Simulation summary

* orthorhombic Ta2AsP in #44, 1/1 superlattice: PET-OMat-S (machine-learned potential) mean atomic volume 16.7 Å3/atom
* cubic WV4Al in #216: HISS+SOC mean atomic volume 13.8 Å3/atom
* Ti6SnPb in F4132, 2 + 2 superlattice: DFT (PBEsol) mean atomic volume 17.6 Å3/atom
* rhombohedral WPd2Au in #166: PET-OMAD-S (machine-learned potential) mean atomic volume 15.3 Å3/atom
* monoclinic CoIr2PdGe4 in #6: DFT (PBEsol) mean atomic volume 14.9 Å3/atom
* LaFeAl3 in Pm-3m: r2SCAN meta-GGA mean atomic volume 19.0 Å3/atom
* tetragonal Zn2SeS in #115, 2/2 superlattice: r2SCAN meta-GGA mean atomic volume 21.1 Å3/atom
* Nb2GaC in R3m: PET-MAD-S 1.6 (machine-learned potential) mean atomic volume 14.4 Å3/atom
* wolframite-type magnesium tungsten oxide: HSE06 hybrid DFT mean atomic volume 10.9 Å3/atom [measured: volume = 11.00 Å³/atom (diffraction)]
* monoclinic Zr8TeSe2S in #8, 1/1 superlattice: SevenNet-0 (machine-learned potential) mean atomic volume 22.2 Å3/atom
* tetragonal MoWV8 in #83, 1/1 superlattice: MACE-MPA-0 (machine-learned potential) mean atomic volume 13.9 Å3/atom
* A15 W3Si: DFT (PBEsol) mean atomic volume 14.7 Å3/atom
* trigonal Pt2Al3 in #164: HISS mean atomic volume 15.8 Å3/atom
* hexagonal PdPtGe in #186: DFT (PBEsol) mean atomic volume 15.6 Å3/atom
* monoclinic Sc2C3N6 in #12: DFT (PBEsol) mean atomic volume 10.7 Å3/atom
* monoclinic Sc4Zn2SeS in #12, 2/2 superlattice: DFT (PBEsol) mean atomic volume 18.6 Å3/atom
* orthorhombic SrNiRuSiGe in #44, 3/3 superlattice: r2SCAN meta-GGA mean atomic volume 18.0 Å3/atom
* tetragonal RbKBa2P2 in #115, 1/1 superlattice: vdW-DF-cx mean atomic volume 36.9 Å3/atom
* tetragonal Ta4MnP in #124: MACE-MPA-0 (machine-learned potential) mean atomic volume 15.9 Å3/atom
* orthorhombic FeCoSi in #62: HSE06 hybrid DFT (remark: doubtful: it relaxed to a cell whose proportions differ from the given one's by over 8%) mean atomic volume 11.6 Å3/atom
* tetragonal BaSrMg2Co2Ga4 in #123, 2/2 superlattice: DFT (PBEsol) mean atomic volume 20.6 Å3/atom
* orthorhombic TaTiSi2 in #26, 2/2 superlattice: MACE-MPA-0 (machine-learned potential) mean atomic volume 15.0 Å3/atom
* NiPtZn6 in P4/nmm, 2 + 2 superlattice: r2SCAN meta-GGA mean atomic volume 13.3 Å3/atom
* tetragonal MoW in #129, 2/2 superlattice: EAM (force field) mean atomic volume 15.8 Å3/atom